Calculated properties

In experiments on HfSiO4 (hafnon, zircon type, I41/amd) at ambient pressure, the density is 7 g/cm³.
Q: What does DFT (PBE) give for HfSiO₄ (P-3m1, #164) (at 1 GPa)?
A: The unit-cell edge length a is 5.526 angstrom, the cell parameter along the c axis is 10.18 angstrom, the mass per unit volume is 3.339 g cm⁻³, the mean nearest-neighbor separation is 1.744 angstrom, the distance from silicon to the closest atom in its first coordination shell is 1.622 angstrom and the first-shell Si bond distance (max.) is 1.666 angstrom.

Q: What does DFT (PBE) give for VNa₂F₆ (P-31m, #162)?
A: The ΔEf is -2.86 eV/atom.

Task: estimate the DFT-LDA result for In4PAsSb2 (Ama2).
Answer: atomic volume 29.7 Å^3/atom

Q: What does DFT (r2SCAN) give for CrTi₂N₃ (C2/m, #12) (remark: doubtful: it includes the strain energy of another functional's geometry)?
A: The ΔEf is -1.53 eV/atom.

Q: What does vdW-DF-C09 give for MgZn2O3 (I-4m2)?
A: The atomic volume is 12.0 Å^3/atom.

Q: What does PET-OMat-S (machine-learned potential) give for LaNi3Sn2 (P6/mmm)?
A: The GH is 45.04 GPa, the VRH-averaged elastic modulus E is 117.7 GPa, the C11 is 146.3 GPa, the C12 is 68.63 GPa, the C13 is 72.14 GPa and the C33 is 207.1 GPa.

Task: estimate the DFT (PBEsol) result for MnCoFe (P3m1, #156) (remark: doubtful).
Answer: c-axis Drude plasma frequency 4.659 eV, ⟨ρλ⟩ (orientational average) 4.624 10⁻¹⁶ Ω m², in-plane ρ0 × λ (⊥ c) 3.815 10⁻¹⁶ Ω m² and ρλ along the c-axis 8.025 10⁻¹⁶ Ω m²

Task: estimate the r2SCAN+rVV10 result for NiCo₅ (P2/m, #10).
Answer: total magnetic moment per atom 1.61 μB/atom

Experimentally, TiMgO3 (R-3) has a highest zone-centre phonon of 714 cm⁻¹ (powder, 293 K, Raman spectroscopy).
Task: estimate the rigid-ion Morse (force field) result for lithium niobate-type TiMgO₃ (remark: without LO-TO splitting).
Answer: top zone-centre optical mode 822 cm^-1

Task: estimate the DFT (PBE) result for PtKCsCl₃Br₃ (R3m, #160).
Answer: ΔEf -1.20 eV/atom

Task: estimate the DFT-LDA result for NiSi2 (Fm-3m) (+2.4% biaxial strain in the (001) plane, other dimensions held).
Answer: lowest Γ-point phonon frequency excluding acoustic modes (imaginary reported as negative) 280.4 cm^-1

Q: What does DFT-LDA give for Laves phase CsBi2 (Fd-3m) (on the lattice of RbBi2) (remark: doubtful: the k-mesh, or the interpolation on it, may be too coarse)?
A: The average DOS within approximately ±0.2 eV of the Fermi level is 0.716 states/eV per atom.

Task: estimate the PET-OMat-S (machine-learned potential) result for a 2D form of PtSn₂VS₈ (+1.6% equibiaxial in-plane strain).
Answer: E_strain 4.870 meV/atom and average in-plane stress (tensile positive) 1.263 N/m

In experiments on unstrained TaKO3 (Pm-3m), the volume is 12.69 Å³/atom (298 K, diffraction).
Task: estimate the PET-OMat-S (machine-learned potential) result for cubic TaKO₃ (-1.2% biaxial strain parallel to (001)).
Answer: atomic volume 12.8 Å^3/atom

Task: estimate the r2SCAN+rVV10 result for Ge3Zr2TiO9 (Amm2) (remark: doubtful: it includes the strain energy of another functional's geometry).
Answer: ΔEf -2.48 eV/atom

Task: estimate the DFT (PBE) result for Sn3C5 (P-43m).
Answer: atomic volume 13.2 Å^3/atom

Task: estimate the EAM (force field) result for PtMo₃ (Pm-3m, #221).
Answer: incompressibility 114 GPa

Q: What does DFT (PBEsol) give for HfWO5 (Pmma) (at 2.5 GPa)?
A: The first-shell Hf bond distance (max.) is 2.451 angstrom and the volume change is -1.178 %.

Task: estimate the DFT (PBEsol) result for HfZrO4 (Pmmn).
Answer: computed band gap 4.14 eV

When Mn3O4 (I41/amd) is measured, the ordered moment is 3.05 μB (hausmannite, for Mn, 29 K, octahedral B site).
Q: What does DFT (PBE) give for Mn3O4 (I41/amd) (remark: not the ground state)?
A: The max. atomic spin moment ms is 4.345 Bohr magnetons.

Task: estimate the PET-OMAD-S (machine-learned potential) result for SnPdCu₂ (P2₁/m, #11).
Answer: atomic volume 14.5 Å^3/atom

Task: estimate the DFT (PBEsol) result for Pb2TiSnO6 (Pmm2) (+2% biaxial strain in the (100) plane, other dimensions held).
Answer: electron effective mass m* 0.57 m₀

Task: estimate the PET-OMat-S (machine-learned potential) result for ordered InP₀.₅As₀.₅ (R-3m, #166).
Answer: atomic volume 22.5 Å^3/atom

Q: What does r2SCAN+D3(BJ) give for Sc₂ZnO₄ (Fd-3m, #227) (+2% biaxial strain parallel to (001))?
A: The atomic volume is 12.0 Å^3/atom.